With BLYP, we obtain for chalcopyrite ZnSnN2 ((001) biaxial strain, ε = +0.5%) a theoretical energy gap of 0.20 eV.
With HSE06, we obtain for AgBi3O6 [P2/m, No. 10] a theoretical energy gap of 1.52 eV.
With HSE06, we obtain for Ba2Au2Zn [Immm, No. 71] a theoretical energy gap of 0.00 eV.
Calculations on MgZnPbSnS4 [P2/m, No. 10] (uniaxial strain ∥ [010]: +2.4%) with HSE06 yield a theoretical energy gap of 0.54 eV.
Calculations on LiNbO3-type MgTiO3 with HSE06 yield a theoretical energy gap of 5.03 eV. In the lab, MgTiO3 (geikielite, R-3) shows a band gap of 3.7 eV.
Calculations on ScTaP [P4/nmm] with PBEsol yield a theoretical energy gap of 0.00 eV.
Calculations on Li2RaGeSe4 [I-42m, No. 121] ((001) biaxial strain, ε = +0.8%) with r²SCAN+D3(BJ)-ATM yield a theoretical energy gap of 1.85 eV.
Calculations on NiO [R-3m, No. 166] (uniaxial strain ∥ [11-20]: -0.75%) with HSE06 (remark: doubtful: the k-points may have missed a band edge, or a crossing of bands) yield a theoretical energy gap of 4.58 eV. In the lab, unstrained NiO (R-3m) shows a band gap of 3.5 eV (4 K, optical reflectivity).
With B3PW91, we obtain for Na4TlI5 [Immm] a theoretical energy gap of 4.25 eV.
With r²SCAN+D3(BJ)-ATM, we obtain for ZnS [P63mc, No. 186] (uniaxial strain ∥ [1-100]: -0.5%) a theoretical energy gap of 2.75 eV. Experimentally, unstrained ZnS (phase not stated) has a band gap of 3.7 eV (0 K).
With HSE06+D3(BJ), we obtain for Lu5N4 [R-3m] a theoretical energy gap of 0.00 eV.
With HSE06, we obtain for CuCd [Pnma] a theoretical energy gap of 0.00 eV.
With LDA, we obtain for Sr3PbO4 [Amm2, No. 38] ((100) biaxial strain, ε = +1.5%) a theoretical energy gap of 1.96 eV.
With HSE06, we obtain for YNi3Al4 [Im-3m, No. 229] a theoretical energy gap of 0.00 eV.
Calculations on CsMgTlF4 [I4mm] with DD-r²SCANH+SOC yield a theoretical energy gap of 7.02 eV.
With r²SCAN, we obtain for NbFe4 [I4/mmm, No. 139] a theoretical energy gap of 0.00 eV.
Calculations on fluorite ZrO2 with DD-RSH-CAM yield a theoretical energy gap of 6.01 eV. Measurements on it find a band gap of 5.8 eV (cubic fluorite, indirect).
Calculations on zinc blende CdS (strained +3% in shear between [110] and [001]) with r²SCAN0 yield a theoretical energy gap of 2.97 eV. In the lab, unstrained CdS (sphalerite, F-43m) shows a band gap of 2.4 eV.
With SCAN, we obtain for Sr2CaTe3 [P-3m1, No. 164] a theoretical energy gap of 2.06 eV.
Calculations on CaAl2Te4 [Cccm, No. 66] with GW (G₀W₀@r²SCAN) yield a theoretical energy gap of 2.50 eV.
Calculations on In2AgZn [Pm] (on the lattice of Au2AgZn) with r²SCAN yield a theoretical energy gap of 0.00 eV.
Calculations on A15 Ta3Ge [Pm-3n] with AM05 yield a theoretical energy gap of 0.00 eV. When Ta3Ge (Pm-3n) is measured, the band gap is 0 eV (A15 (Cr3Si type), a metal, no gap).
With r²SCAN, we obtain for TaGe [Fm-3m, No. 225] a theoretical energy gap of 0.00 eV.
Calculations on In4O5Te [C2/m, No. 12] with HSE06 yield a theoretical energy gap of 0.00 eV.